Calculations on CdAt2 (space group I-42d) with GGA-PBEsol yield a Debye temperature from elastic wave velocities of 81.12 K.

Calculations on AlAs3Ga3P (space group P3m1) with GGA-PBEsol yield a Debye temperature from elastic wave velocities of 360.4 K.

Calculations on CoRhTiTl (space group I-4m2) with PET-OMat-S (machine-learned potential) yield a Debye temperature from elastic wave velocities of 249.4 K.

With HSE, we obtain for H2Mg3Pb (space group Cmcm) a Debye temperature from elastic wave velocities of 301.4 K.

With GGA-PBEsol, we obtain for Co3Al2B2 (space group Cmmm) a Debye temperature from elastic wave velocities of 619.8 K.

Calculations on PdCu2Ag (space group P4/mmm) with HSE yield a Debye temperature from elastic wave velocities of 264.9 K.

Calculations on La2NiSn (space group Pnma) with GGA-PBEsol yield a Debye temperature from elastic wave velocities of 204.9 K.

With GGA-PBEsol, we obtain for CsHg (space group P-1) a Debye temperature from elastic wave velocities of 66.36 K.

Calculations on BaPb2Se4Sr (space group P2/m) with SOGGA yield a Debye temperature from elastic wave velocities of 210.6 K.

With vdW-DF2, we obtain for BaPb2Te3 (space group P-3m1) a Debye temperature from elastic wave velocities of 164.9 K.

With r²SCAN, we obtain for RaSSrTe (space group R3m) a Debye temperature from elastic wave velocities of 200.9 K.

Calculations on Au2Se2SiTe2Zn (space group C2) with GGA-PBEsol yield a Debye temperature from elastic wave velocities of 158.9 K.

With HSE, we obtain for BeCd3Se4 (space group R3m) a Debye temperature from elastic wave velocities of 202.6 K.

Calculations on Mg3ZnSTe3 (space group R3m) with GGA-PBEsol yield a Debye temperature from elastic wave velocities of 211.2 K.

With r²SCAN, we obtain for ScPtCu2 (space group P4/mmm) a Debye temperature from elastic wave velocities of 266.8 K.

With MACE-MPA-0 (machine-learned potential), we obtain for PtPu (space group Pm-3m) a Debye temperature from elastic wave velocities of 122.1 K.

With HSE, we obtain for La3Ru2Pb3 (space group C2/m) a Debye temperature from elastic wave velocities of 203.7 K.

Calculations on AlAs3In4Sb2 (space group Imm2) with MACE-MPA-0 (machine-learned potential) yield a Debye temperature from elastic wave velocities of 210.3 K.

With GGA-PBEsol, we obtain for As2La8SSeTe4 (space group C2/m) a Debye temperature from elastic wave velocities of 246.8 K.

Calculations on Co3Ge2Si2Zr (space group Pm) with r²SCAN yield a Debye temperature from elastic wave velocities of 363.4 K.

Calculations on Ac2OH4 (space group R-3m) with GGA-PBEsol yield a Debye temperature from elastic wave velocities of 282.4 K.

With r²SCAN, we obtain for Au2Sr (space group P6/mmm) a Debye temperature from elastic wave velocities of 150.6 K.

With MACE-MPA-0 (machine-learned potential), we obtain for Hf2MgN (space group R3m) a Debye temperature from elastic wave velocities of 292.6 K.

With GGA-PBEsol, we obtain for B4Cr2MgV (space group Pmmm) a Debye temperature from elastic wave velocities of 915.5 K.

Calculations on TlV5 (space group Cmmm) with r²SCAN yield a Debye temperature from elastic wave velocities of 409.8 K.

Calculations on GdMg2Pd (space group I4/mmm) with MACE-MPA-0 (machine-learned potential) (remark: doubtful) yield a Debye temperature from elastic wave velocities of 185.4 K.

With GGA-PBEsol, we obtain for Hf2O3 (hafnium sesquioxide) (space group C2/m) a Debye temperature from elastic wave velocities of 380.5 K.

With GGA-PBEsol, we obtain for Br2CsI4Rb (space group R-3m) a Debye temperature from elastic wave velocities of 87.46 K.

With EAM (force field), we obtain for hcp Ru (space group P63/mmc) a Debye temperature from elastic wave velocities of 551.1 K. When Ru (P63/mmc) is measured, the Debye temperature is 555 K (compiled low-temperature limit).

With GGA-PBEsol, we obtain for Pd7Sn3 (space group C2/m) a Debye temperature from elastic wave velocities of 259.2 K.

With r²SCAN, we obtain for ScYSe3 (space group P21/m) (on the lattice of ScBiSe3) a Debye temperature from elastic wave velocities of 229.2 K.

Calculations on Au2Ga2Ni3 (space group R-3m) with r²SCAN yield a Debye temperature from elastic wave velocities of 250.3 K.